DFT results

rev-vdW-DF2 run on rhombohedral graphite (carbon) in R-3m, (0001) biaxial strain, ε = -0.75% finished: volume = 9 Å³ per atom [measured: unstrained C (R-3m): volume = 8.74 Å³/atom (diffraction)]
GFN1-xTB (tight binding) run on orthorhombic NbW3S8 in Pmm2, under uniaxial strain of -1.2% in the [001] direction finished: volume = 17 Å³ per atom
EAM (force field) run on orthorhombic Pt2NiAg2Cu7 in Pmmm finished: volume = 13 Å³ per atom
PBE run on rhombohedral Pb3HgMgTe5 in R3m, under uniaxial strain of +0.8% in the [0001] direction finished: volume = 32 Å³ per atom
PBEsol run on monoclinic Ti2NbVO8 in Cm finished: volume = 12 Å³ per atom
r2SCAN run on monoclinic soda ash, (010) biaxial strain, ε = +1% finished: volume = 11 Å³ per atom [measured: unstrained Na2CO3 (C2/m): volume = 11.52 Å³/atom (diffraction)]
PBEsol run on Nb2CGe MAX phase in P63/mmc finished: volume = 14 Å³ per atom
PBE run on germanium-I finished: volume = 24 Å³ per atom [measured: volume = 22.63 Å³/atom (298 K, diffraction)]
PBEsol run on tetragonal SrSnPb2 in P4/mmm finished: volume = 29 Å³ per atom
PBEsol run on orthorhombic VHf2NbO8 in Cmm2 finished: volume = 12 Å³ per atom
PBEsol run on K2PdC2 in P-3m1 finished: volume = 23 Å³ per atom
rigid-ion Morse (force field) run on tetragonal Ba6SiGeO10 in I-42m, (110) biaxial strain, ε = +1% finished: volume = 18 Å³ per atom
PBE run on tetragonal LaIn2Sn in P4/mmm, (110) biaxial strain, ε = +1.5% finished: volume = 28 Å³ per atom
revTPSS run on orthorhombic Cd2SbNbAs4 in Pmm2 finished: volume = 28 Å³ per atom
LDA run on paraelectric antimony sulfide iodide in Pnma, under uniaxial strain of +1.2% in the [010] direction finished: volume = 28 Å³ per atom [measured: unstrained SbSI (Pnma): volume = 29.49 Å³/atom (diffraction)]
r2SCAN run on wurtzite mercuric sulfide, B4-type starting model finished: volume = 26 Å³ per atom [measured: HgS (F-43m): volume = 25.05 Å³/atom (diffraction)]